Calculated properties

Task: estimate the DFT-r2SCAN result for ordered CdGe0.5Si0.5N2 [I-4, tetragonal].
Answer: calculated smallest direct gap 2.044 eV

Q: What does DFT-HSE06 give for Mg4RhPd2Au [R-3m, rhombohedral]?
A: The volume is 16 Å³ per atom.

Q: What does vdW-DF2 give for NbMoSe3Te [P3m1, trigonal]?
A: The density of states within about 0.2 eV of the Fermi level is 0.650 states/eV per atom.

Task: estimate the DFT-r2SCAN result for SrMgCu2Ag2 [P-3m1, trigonal] (lattice parameters set to SrMgCu2Zn2 values) (remark: without LO-TO splitting).
Answer: highest zone-center phonon 238 cm⁻¹

Q: What does DFT-HSE06 give for ordered Mg1.5Hg0.5PbS3 [P3m1, trigonal]?
A: The volume is 27 Å³ per atom.

Task: estimate the DFT (LDA) result for Sc3GaN [Pm-3m, cubic].
Answer: bulk modulus 129 GPa

Task: estimate the PET-OMAD-S+D3(BJ) (machine-learned potential) result for MgZn2Se3 [P31m, trigonal].
Answer: lowest optical phonon at the zone centre (negative if imaginary) 44.62 cm⁻¹, mean lattice thermal conductivity at 300 K 7.499 W/(m K), lattice thermal conductivity across the c axis at 300 K 7.480 W/(m K), lattice thermal conductivity along the c axis at 300 K 7.538 W/(m K) and mean lattice thermal conductivity at 300 K with a single isotope of each element 7.719 W/(m K)
Experimentally, MgZn2Se3 (alloy, P63mc) has a thermal conductivity of 2.287 W/(m K) (295 K, photopyroelectric calorimetry).

Q: What does DFT-r2SCAN give for NbSb4 [C2/c]?
A: The volume is 28 Å³ per atom.

Q: What does DFT-r2SCAN give for B2AsP [P3m1, trigonal] (periodic 3/3 multilayer)?
A: The volume is 13 Å³ per atom.

Task: estimate the DFT-r2SCAN result for HfScTa4 [F-43m].
Answer: density of states within about 0.2 eV of the Fermi level 2.178 states/eV per atom, Drude plasma energy (mean over directions) 4.213 eV and resistivity times mean free path, ρλ (mean over directions) 7.321 10⁻¹⁶ Ω m²

Q: What does RS-DDH give for ordered Cs0.5Rb0.5BiS2 [C2, monoclinic]?
A: The calculated band gap is 3.2 eV.

Q: What does DFT-PBEsol give for Ba4Mg2AgAuSn4 [Imm2, orthorhombic] (remark: doubtful: it relaxed to a cell whose proportions differ from the given one's by over 8%)?
A: The lowest optical phonon at the zone centre (negative if imaginary) is 30.61 cm⁻¹.